First-principles data

compound & symmetry & case & observed & method & remark & result \\
\hline
VAsCl & - & sheet & - & PBEsol & doubtful & work function 3.83 eV \\
orthorhombic Nb$_{2}$WVO$_{8}$ & Cmm2 & (001)-plane biaxial strain: -1.5% & - & LDA & - & net magnetic moment 0.19 μB per atom \\
Al7P2As5 & R3m & - & - & GFN1-xTB (tight binding) & - & volume 21.5 Å³ per atom \\
B2Te5 & I4/m & - & - & PET-OMAD-S (machine-learned potential) & - & bulk modulus 30 GPa \\
trigonal SiAl$_{2}$ & P$\bar{3}$m1 & lattice fixed to that of GaAl$_{2}$ & - & SCAN & - & density of states within about 0.2 eV of the Fermi level 0.396 states/eV per atom \\
rock salt ZnO & Fm$\bar{3}$m & (001)-plane biaxial strain: +1% & unstrained ZnO (P63mc): band gap 3.44 eV & HSE06 & - & calculated smallest direct gap 3.810 eV \\
Na6ZnSb2 & C2/m & - & - & optB88-vdW & - & density of states within about 0.2 eV of the Fermi level 0.288 states/eV per atom \\
orthorhombic MgZnSn$_{4}$O$_{10}$ & Amm2 & under biaxial strain of +2% in the (001) plane, other dimensions fixed & - & PBEsol & - & mean electron effective mass 0.23 electron masses \\
Ga4TeSeS2 & P3m1 & +0.8% biaxial strain in the (0001) plane & - & PBE+D3(BJ) & - & energy relative to the unstrained cell 0.926 meV/atom; mean in-plane stress, positive in tension 0.851 GPa \\
cubic TaNiSi & F$\bar{4}$3m & - & - & PBE & - & density of states within about 0.2 eV of the Fermi level 0.717 states/eV per atom; mean Fermi velocity 3.870 10⁵ m/s \\
Tl3SbS3 & R3m & - & - & PBE & - & static dielectric constant 20.7 \\
tetragonal Ba$_{2}$ZrPbO$_{6}$ & P4/mmm & - & - & PBE & - & calculated band gap 0.52 eV \\
InGaN2 & Pmc21 & +0.75% uniaxial strain along [010] & In0.5Ga0.5N (alloy, wurtzite, P63mc): band gap 1.75 eV (film, 295 K, optical absorption) & HSE06@PBE & - & calculated smallest direct gap 1.547 eV \\
YTlBr4 & Cmmm & +1.5% uniaxial strain along [001] & - & PBEsol & - & energy relative to the unstrained cell 0.642 meV/atom; uniaxial stress, positive in tension 0.385 GPa \\
tetragonal PbMnF$_{4}$ & I4$_{1}$/a & - & - & r²SCAN & - & largest spin moment on one atom 4.600 μB \\
monoclinic ThTi$_{2}$O$_{6}$ & C2/c & uniaxial [010] strain of -0.5% & - & r²SCAN & - & lowest optical phonon at the zone centre (negative if imaginary) 77.64 cm⁻¹; mean electronic relative permittivity 5.242; long-wavelength refractive index (mean over directions) 2.290 \\
monoclinic Pb$_{2}$PtMoH$_{12}$ & C2/m & - & - & PBE & - & calculated band gap 0.00 eV \\
monoclinic FeCo$_{2}$Te$_{4}$ & C2/m & pressurized to 5 GPa & - & r²SCAN+rVV10 & - & calculated band gap 0.00 eV \\
orthorhombic Sc$_{2}$AlInN$_{4}$ & Imma & Imma site ordering, fraction of unlike pairs = 46% & - & PBEsol & - & density 5.485 g/cm³; mean distance to the nearest neighbour 2.183 Å; lattice constant a 6.262 Å; lattice constant b 6.287 Å; lattice constant c 8.850 Å \\
orthorhombic ScBN$_{2}$ & Pmn2$_{1}$ & - & - & MACE-MPA-0+D3(BJ) (machine-learned potential) & - & volume 8.8 Å³ per atom \\
Ti4CN3 & Pm-3m & at 2.5 GPa & - & PBEsol & without LO-TO splitting & highest zone-center phonon frequency 632 cm⁻¹ \\
TaNbP2 & Pmm2 & -1% biaxial strain in the (001) plane & - & LDA & - & calculated band gap 0.00 eV \\
trigonal InGa$_{3}$Al$_{2}$N$_{6}$ & P3m1 & under biaxial strain of +2.25% in the (0001) plane, other dimensions fixed & - & PBE & - & calculated smallest direct gap 1.017 eV \\
rhombohedral Pd$_{3}$Au$_{3}$Sn$_{2}$ & R$\bar{3}$m & - & - & PBEsol & - & volume 17.1 Å³ per atom \\
orthorhombic Ca$_{2}$BiTaO$_{6}$ & Pmm2 & - & - & rev-vdW-DF2 & - & formation energy -2.57 eV per atom \\
Sn3N2P2 & P21/m & - & - & PET-OMat-S (machine-learned potential) & - & formation energy 0.28 eV per atom \\
rhombohedral HfGeSi$_{4}$N$_{8}$ & R3m & (10$\bar{1}$0)-plane biaxial strain: -3% & - & r²SCAN & - & mean electron effective mass 0.39 electron masses \\
monoclinic Nb$_{4}$SiCN$_{2}$ & C2/m & - & - & PBEsol & - & density of states within about 0.2 eV of the Fermi level 0.379 states/eV per atom \\
Bi$_{5}$SbSeTe$_{8}$ & - & sheet, biaxial in-plane strain ε = -1% & - & revPBE+D3(BJ) & - & mean electron effective mass 0.10 electron masses \\
rhombohedral Al$_{2}$CTe & R3m & applied [1$\bar{1}$00]–[0001] shear of +1.5% & - & rev-vdW-DF2 & without LO-TO splitting & highest zone-center phonon frequency 677 cm⁻¹ \\
hexagonal MnTe & P6$_{3}$/mmc & - & MnTe (hexagonal, P63/mmc): density 6 g/cm³ (298 K) & PBEsol & not the ground state & density 7.179 g/cm³; mean distance to the nearest neighbour 2.744 Å; lattice constant a 4.024 Å; lattice constant c 12.04 Å; mean distance from the Mn site to its 6 nearest neighbours 2.769 Å \\
hexagonal HfZrFe$_{2}$Al$_{2}$ & P$\bar{6}$2m & - & - & PET-OMat-S (machine-learned potential) & without LO-TO splitting & highest zone-center phonon frequency 356 cm⁻¹ \\